Ru2PtAg(11-20) slab (R3m), 5.4 Å thick layer
functional: PET-OMAD-S (machine-learned potential)
surface energy: 2.4 J m-2

RbK2Nb3O9 (P3m1)
functional: DFT (PBEsol)
volume: 13 Å^3/atom

Au5Zn4Al (P4/mmm), (110) surface, 6.7 Å film
functional: HISS
remark: doubtful: it includes the strain energy of another functional's geometry
surface energy: 0.8 J m-2

ScAuZnAl (F-43m)
functional: r2SCAN+D3(BJ)-ATM+SOC
volume: 17 Å^3/atom

Ag4Cu3(100) slab (I4mm), 5.6 Å thick layer
functional: r2SCAN meta-GGA
remark: doubtful: the cells may differ in a second way, such as a distortion that only some of them made, so their differences needn't come from the stated change
surface energy: 1.2 J m-2

AgNi2VS4 (P-42m)
functional: HSEsol
maximum local spin moment: 0.928 μ_B

GeSi13 (Imm2), neutral Si vacancy (VSi) (site 5 of 7), Ge-rich limit, 70-atom supercell
functional: r2SCAN meta-GGA
defect formation enthalpy ΔH_f: 3.8 eV

PtN2O2 (R-3m), Pt-site Au (AuPt), 1-in-7 replacement
functional: r2SCAN+rVV10
cell parameter a: 3.153 Å
average distance from the dopant site to its 6 nearest neighbors: 2.108 Å
change in average atomic volume: 1.135 %

MgCd2ZnSe4(11-20) slab (P3m1), 6.3 Å thick layer
functional: HSE06 hybrid DFT
surface energy: 0.3 J m-2

Ta4NbC4 (I4/m), (001) surface, 8.9 Å film
functional: r2SCAN+SOC
remark: doubtful
DOS near E_F (about ±0.2 eV): 0.369 states/eV per atom

LaRhIn (P-62m)
functional: MS0
DOS near E_F (about ±0.2 eV): 0.715 states/eV per atom

CaMg4NbO6 (C2/m)
functional: optB86b-vdW
DOS near E_F (about ±0.4 eV): 0.438 states/eV per atom

RbAlC2O6 (R-3), Co substituting for Al, 1 in 4
functional: DD-RSH-CAM
remark: doubtful
calculated maximum gap around the Fermi energy: 7.671 eV

Hf4SiC2 (Cmcm)
functional: r2SCAN meta-GGA
DOS near E_F (about ±0.4 eV): 0.364 states/eV per atom
Hill shear modulus: 116.4 GPa
Hill-averaged Young's modulus: 288.5 GPa
VRH Poisson's ratio: 0.239
longitudinal wave velocity of the polycrystalline aggregate: 5.367 km s⁻¹
transverse wave speed c_T in a polycrystalline solid: 3.143 km s⁻¹

tetragonal Zn3P2, P-site Bi (BiP) (site 1 of 3), 1-in-16 replacement
functional: r2SCAN meta-GGA
calculated maximum gap around the Fermi energy: 0.339 eV
calculated energy gap between occupied and unoccupied states: 0.339 eV
experimental value: undoped Zn3P2 (P42/nmc): band gap = 1.51 eV (300 K)

Mg3RhPt2In3 (P31m), neutral Pt-on-Rh antisite, 54-atom cell
functional: SCAN+rVV10
DOS near E_F (about ±0.4 eV): 0.410 states/eV per atom

PbBiO2F (P2_1/m), Pb-site Sn (SnPb), 1-in-6 replacement
functional: DFT (PBEsol)
substitution energy: -0.3 eV

YScSi(100) slab (I4/mmm), 8.3 Å thick layer
functional: DFT (PBEsol)
surface energy: 1.4 J m-2

BaIr(11-20) slab (P6_3/mmc), 10.5 Å thick layer
functional: r2SCAN+SOC
remark: doubtful
DOS near E_F (about ±0.2 eV): 0.521 states/eV per atom

Hf3ZrS2Se6 (P3m1)
functional: DFT-LDA
calculated maximum gap around the Fermi energy: 0.216 eV
calculated energy gap between occupied and unoccupied states: 0.216 eV

AgCoCl3 (Cmc2_1), two-dimensional (2D) nanosheet, 2-layer-thick film
functional: DFT (PBEsol)
remark: not the ground state
maximum local spin moment: 2.384 μ_B

Zr3NbN4 (R-3m), (11-20) surface, 8.0 Å film
functional: r2SCAN meta-GGA
DOS near E_F (about ±0.2 eV): 0.523 states/eV per atom

Nb3MoCo2Cu2 (P4mm)
functional: r2SCAN+rVV10
DOS near E_F (about ±0.4 eV): 0.917 states/eV per atom

Hf5Si3 (P6_3/mcm), Si-site Ga (GaSi), 1-in-12 replacement
functional: DFT (PBEsol)
DOS near E_F (about ±0.4 eV): 0.475 states/eV per atom